K2ZrSi3O9 in P63/m by r2SCAN → average volume per atom 14 A^3/atom; vs observed: volume = 14.14 Å³/atom (diffraction)
Ag2Pt3O8 in C2/m by r2SCAN → average volume per atom 13 A^3/atom
monoclinic silver manganese oxide (AgMnO₄) in P2₁/c by r2SCAN → average volume per atom 13 A^3/atom; vs observed: volume = 13.93 Å³/atom (diffraction)
RbScS2 in R-3m by r2SCAN → average volume per atom 24 A^3/atom; vs observed: volume = 23.98 Å³/atom (293 K, diffraction)
rhombohedral silver chromium fluoride (Ag₃CrF₆) in R3̄c by r²SCAN+U → average volume per atom 15 A^3/atom
melilite-type Eu₂MgSi₂O₇ by r2SCAN → average volume per atom 14 A^3/atom; vs observed: volume = 13.84 Å³/atom (293 K, diffraction)
hexagonal calcium vanadium oxide (Ca₅V₃O₁₃) in P6₃/m by r2SCAN → average volume per atom 14 A^3/atom
ZnNi9O10 in P-1 by r²SCAN+U → average volume per atom 9 A^3/atom
monoclinic NiMnO₂F₂ in P2/c by r²SCAN+U → average volume per atom 10 A^3/atom
rhombohedral Ti₅C₄O in R3̄m by r2SCAN → average volume per atom 10 A^3/atom
monoclinic silver manganese fluoride (Ag₂MnF₈) in C2/m by r²SCAN+U → average volume per atom 13 A^3/atom
Nowotny–Juza LiMgAs by r2SCAN → average volume per atom 20 A^3/atom